DFT results

NbW2 (space group I4/mmm), +1.6% biaxial strain in the (001) plane, other dimensions held by GGA-PBEsol => calculated E_gap 0.00 eV
Y3Si6N11 (space group P4bm) by TPSS => effective mass of electrons 1.97 m0
orthorhombic KLaHf₂O₆ (space group Amm2) by RPBE => orientationally averaged effective hole mass (harmonic average) 1.429 m0
monoclinic ordered TiW₀.₅Mo₀.₅Si₂ (space group Pm), under biaxial strain of +1% in the (001) plane by GGA-PBE => a 4.910 Å, cell length b 4.079 Å, c 5.903 Å, ρ_calc 6.854 g cm⁻³, average distance from each atom to its closest neighbor 2.545 Å, min. Mo–1NN distance 2.555 Å
orthorhombic ordered NiGe₀.₂₅Si₀.₇₅ (space group Pmc2₁) by GGA-PBE => DOS within ~0.4 eV of EF 0.278 states/eV per atom
B2 table salt by r²SCAN => V/N 20.7 Å³ per atom [measured: NaCl (Fm-3m): volume = 21.99 Å³/atom (293 K, diffraction)]
Ba2YGaTe5 (space group Cmc21), -1.2% uniaxial strain along [001] by CHGNet 0.3.0+D3(BJ) (machine-learned potential) => ΔE vs. the undeformed cell 0.157 meV per atom, applied uniaxial stress (σ > 0 for tension) -0.125 GPa
TiAl (space group P2/m) by GGA-PBEsol => DOS within ~0.2 eV of EF 0.709 states/eV per atom
orthorhombic W₂MoO₉ (space group Cmmm) by PET-MAD-S 1.6 (machine-learned potential) => V/N 14.9 Å³ per atom
tetragonal ScAl₂F₉ (space group P4/mmm) by GGA-PBEsol => ρ_calc 2.805 g cm⁻³, average distance from each atom to its closest neighbor 1.843 Å
monoclinic ordered Mg₀.₃₇₅Zn₀.₆₂₅O (space group Cm), under biaxial strain of -2.25% in the (100) plane by DFT-LDA => orientationally averaged effective hole mass (harmonic average) 0.695 m0
monoclinic ordered ZnScAl₀.₅Ga₀.₅O₄ (space group Pm) by GGA-PBEsol => heat of formation -2.63 eV/atom
orthorhombic FeCoPtNi (space group Pmmm) by GGA-PBEsol => heat of formation -0.13 eV/atom
rhombohedral Sc₂Y₂AlN₅ (space group R3m) by MACE-MPA-0 (machine-learned potential) => V/N 12.2 Å³ per atom
L12 scandium trialuminide (space group Pm3̄m) by SevenNet-0 (machine-learned potential) => V/N 17.5 Å³ per atom
Ge2ZrHfO6 (space group P4/mmm) by DFT-LDA (remark: doubtful) => orientationally averaged effective hole mass (harmonic average) 1.581 m0